ScGa2AlO6 (P4/mmm), at 3 GPa
functional: PBEsol
volume: 11.1 Å³ per atom

monoclinic LaCu₂InO₄ (C2/m)
functional: PBE
volume: 16.4 Å³ per atom

rhombohedral CaCdC₂O₆ (R3̄)
functional: PBEsol
volume: 11.8 Å³ per atom

orthorhombic NbTi₃Si₂Ge₂ (Pmmm), uniaxial strain ∥ [001]: -2%
functional: r2SCAN
volume: 15.5 Å³ per atom

tetragonal ScInAlN₃ (I4mm), +0.5% biaxial strain parallel to (001)
functional: PBEsol
volume: 10.9 Å³ per atom

HgBr (I4/mmm), +0.8% uniaxial strain along [100]
functional: rev-vdW-DF2
volume: 30.6 Å³ per atom
measured: unstrained HgBr (I4/mmm): volume 30.00 Å³/atom (diffraction)

rock-salt RbCl (Fm-3m), +3% biaxial strain in the (001) plane
functional: PET-MAD-S 1.6 (machine-learned potential)
volume: 38.1 Å³ per atom
measured: unstrained RbCl (Fm-3m): volume 35.63 Å³/atom (diffraction)

rock-salt TiN (Fm-3m)
functional: rSCAN
volume: 9.5 Å³ per atom
measured: volume 9.49 Å³/atom (diffraction)

monoclinic FeNiBP (Pm), at p = 2 GPa
functional: LDA
volume: 9.2 Å³ per atom

MnFe2Ge (R-3m)
functional: SevenNet-0 (machine-learned potential)
volume: 11.6 Å³ per atom

tetragonal Li₂MnF₆ (P4₂/mnm)
functional: MACE-MPA-0 (machine-learned potential)
volume: 10.9 Å³ per atom
measured: Li2MnF6 (P-3m1): volume 10.44 Å³/atom (diffraction)

tetragonal CaFeCO₂ (P4/mmm)
functional: SevenNet-0 (machine-learned potential)
volume: 11.0 Å³ per atom

tetragonal Be₄EuCo₄ (P4₂/nmc)
functional: PBE+U
volume: 11.7 Å³ per atom

SnPbGe3SiN8 (Pm)
functional: PBE
volume: 13.7 Å³ per atom

rhombohedral ordered Ge₀.₅Sn₁.₅C₃ (R3m)
functional: LDA
volume: 12.4 Å³ per atom

trigonal ordered InAs₀.₅Sb₀.₅ (P3m1)
functional: PBE
volume: 33.0 Å³ per atom

orthorhombic ordered Ba₀.₅Ca₀.₅HfO₃ (Amm2)
functional: PBEsol
volume: 14.0 Å³ per atom

VPtTe4 (C2/m)
functional: PBE+D3(BJ)
volume: 24.5 Å³ per atom

trigonal Rb₂HfF₆ (P3̄m1)
functional: PET-MAD-S 1.6 (machine-learned potential)
volume: 17.0 Å³ per atom
measured: volume 17.43 Å³/atom (diffraction)

monoclinic ordered Hf₀.₅Zr₀.₅TiN (P2₁)
functional: PET-OMat-S (machine-learned potential)
volume: 14.2 Å³ per atom

monoclinic ordered Ge₁.₅Si₁.₅N₄ (Pm)
functional: PET-MAD-S 1.6 (machine-learned potential)
volume: 11.3 Å³ per atom

monoclinic NbCl₂Br₂ (Cm)
functional: PET-OMat-S+D3(BJ) (machine-learned potential)
volume: 27.2 Å³ per atom

orthorhombic CaZn₃O₄ (Fmm2), atomic ordering with I4̄ symmetry
functional: RPBE
volume: 14.0 Å³ per atom

HfCrN2 (P4/mmm)
functional: MACE-MPA-0 (machine-learned potential)
volume: 10.4 Å³ per atom